Simulation summary

[DFT (r2SCAN)] intermetallic PtSn4 [C2/c, monoclinic], neutral V_Sn center, supercell size: 30 atoms, chemical potential limit: Sn-rich: E_f = 0.8 eV
[DFT (LDA)] 2H-WS2 [P63/mmc]: volume = 17 Å³/atom; vs measured: volume = 17.68 Å³/atom (diffraction)
[DFT (PBEsol)] NaFeAs (sodium iron arsenide) [P4/nmm, tetragonal], Cu_Fe center, dopant: Cu, 25% (remark: doubtful: the cells may be in different spin or electronic states, so their differences needn't come from the stated change): lattice parameter along the a axis = 3.929 Å, cell parameter along the c axis = 6.925 Å, volumetric strain based on volume per atom = 3.874 %
[vdW-DF-cx] MoCr2Si6 (molybdenum chromium silicide) [C222, orthorhombic], (001) slab, 19.3 Å thin film (remark: doubtful: it includes the strain energy of another functional's geometry): γ_surf = 2.3 J m⁻²
[DFT (LDA)] NbMoSe4 [Cm], sheet, 1 layer (remark: doubtful: it includes the strain energy of another functional's geometry): formation enthalpy = -0.7 eV atom⁻¹
[DFT (PBEsol)] intermetallic FePd [P63/mmc, hexagonal], (10-10) slab, 6.9 Å thin film: mean nearest-neighbour distance = 2.544 Å, geometric slab thickness excluding atomic radii = 5.647 Å, min. internuclear distance = 2.452 Å
[PBE+D3(BJ)] PbCdTe2 (lead cadmium telluride) [R3m, rhombohedral], 2D form, 1L: energy of cleavage = 0.3 J m⁻²
[DFT (r2SCAN)] anti-Ruddlesden-Popper Ca4P2O, (100) slab, 6.8 Å thin film: E_vac − EF = 3.1 eV